Formula, Space group, System, expt., Theory, Remark, Result
SrPbTi₂O₆, #107, -, -, MACE-MPA-0 (machine-learned potential), -, elastic stiffness c11 279.9 GPa; elastic stiffness c12 75.45 GPa; elastic stiffness c13 71.86 GPa; elastic stiffness c33 78.76 GPa; elastic stiffness c44 -0.34 GPa
ordered Hf₀.₅Ti₀.₅Si₂, #13, -, -, DFT-PBE, -, E_f -0.52 eV/atom
ScLaAl2O6, P-3m1, -, -, DFT-PBEsol, -, frequency of the lowest Γ-point optical mode (negative values denote imaginary frequencies) 106.7 cm^-1
TaNb₂VO₁₀, #6, -, -, DFT-PBEsol, -, hole conductivity effective mass (directional harmonic mean) 2.280 m₀
Sn₂CTe₆, #21, -, -, PBEsol+D3(BJ), -, E_f 0.63 eV/atom
WSe₂, -, "2D sheet, on the lattice of WS2", -, revPBE, -, computed band gap 1.47 eV
ordered Sn₀.₂₅Ge₀.₇₅, #115, -1% uniaxial strain along [110], -, PET-OMat-S (machine-learned potential), -, V/N 26.9 Å3/atom
W3Mo5N8, P3m1, +2.4% uniaxial strain along [0001], -, PET-OMat-S (machine-learned potential), -, V/N 10.3 Å3/atom
HfTaSe₄, -, 2D sheet, -, DFT-PBEsol, -, DOS near EF (about ±0.2 eV) 0.370 states/eV per atom
Sn4S7Se, P3m1, +3% uniaxial strain along [0001], -, PBE+D3(BJ), -, ⟨ε⊥⟩ -0.199 %
L12 Fe₃Pd, -, no spin, Fe3Pd (Pm-3m): a = 3.818 Å (diffraction), DFT-PBE, -, length of lattice vector a 3.584 Å; calculated density 9.882 g cm⁻³; average nearest-neighbor distance ⟨dNN⟩ 2.534 Å
half-Heusler TaFeSb, F-43m, -, band gap 0.53 eV (room-temperature FTIR reflectance), GW (G0W0 from PBE), -, computed band gap 0.66 eV
SrPtZn, #46, +1.6% biaxial strain in the (001) plane, -, RPBE, -, DOS near EF (about ±0.2 eV) 0.415 states/eV per atom
ordered Hf₀.₅Zr₀.₅S₂, #164, -2.4% biaxial strain in the (0001) plane, -, PBE+D3(BJ), -, relative change in the (0001) interplanar spacing 0.847 %
Fe2Co4TlGa, R-3m, -, -, PET-OMat-S (machine-learned potential), -, E_f 0.08 eV/atom
YBiH2O4, Pm, -, -, GW (G0W0 from PBE), -, computed band gap 3.82 eV
Si2N2O, Cmc21, +1% biaxial strain in the (100) plane, -, DFT-PBEsol, without LO-TO splitting, highest Γ-point phonon frequency 1063 cm^-1
NaLiSe, F-43m, -0.75% biaxial strain in the (001) plane, -, GLLB-SC, -, hole conductivity effective mass (directional harmonic mean) 0.899 m₀
Pd3Nb2Se8, Pbam, -, -, optB88-vdW, doubtful, hole conductivity effective mass (directional harmonic mean) 0.745 m₀
ordered SnS₀.₅Se₀.₅, #166, -, -, DFT-PBE, -, E_f -0.41 eV/atom
Co₂GaAl₂, #156, -, -, DFT-r2SCAN, -, DOS near EF (about ±0.2 eV) 0.768 states/eV per atom
Al₂Se₃, #146, +0.75% biaxial strain in the (0001) plane, -, SevenNet-0 (machine-learned potential), -, energy relative to the unstrained structure 0.545 meV atom⁻¹; mean biaxial stress (tension positive) 0.450 GPa
HfZr3Se8, P-3m1, +0.5% biaxial strain in the (0001) plane, -, DFT (LDA), -, V/N 23.8 Å3/atom
EuSn₃, #123, -, -, PET-OMat-S (machine-learned potential), -, V/N 27.4 Å3/atom
demicheleite-(Br) (BiSBr), #62, +3% biaxial strain in the (100) plane, "BiSBr (Pnma): smallest direct gap 2.03 eV (film, photothermal deflection spectroscopy)", DFT (LDA), -, computed direct band gap 1.679 eV
Ti2TaNbCo8, R3m, -, -, DFT-PBEsol, -, V/N 12.0 Å3/atom
MoVN2, P4/mmm, at 15 GPa, -, DFT-PBEsol, -, volumetric strain -3.849 %
YCd4PO4, P4/mmm, "+2.4% biaxial strain in the (001) plane, other dimensions held", -, DFT-PBE, doubtful, energy relative to the unstrained structure 13.03 meV atom⁻¹
trigonal Te, -, -, highest zone-centre phonon 142 cm⁻¹ (Raman), r2SCAN+D3(BJ), without LO-TO splitting, highest Γ-point phonon frequency 138 cm^-1
ZrGeO₄, #18, -, -, SevenNet-0 (machine-learned potential), -, frequency of the lowest Γ-point optical mode (negative values denote imaginary frequencies) 128.0 cm^-1
ScCo₆InN₂, #123, -2% biaxial strain in the (001) plane, -, PET-OMat-S (machine-learned potential), -, V/N 11.1 Å3/atom
Fe2CoPt, Amm2, -, -, DFT (LDA), -, DOS near EF (about ±0.4 eV) 1.136 states/eV per atom; spin polarization P close to the Fermi level -37.68 %; largest on-site spin moment 2.653 Bohr magnetons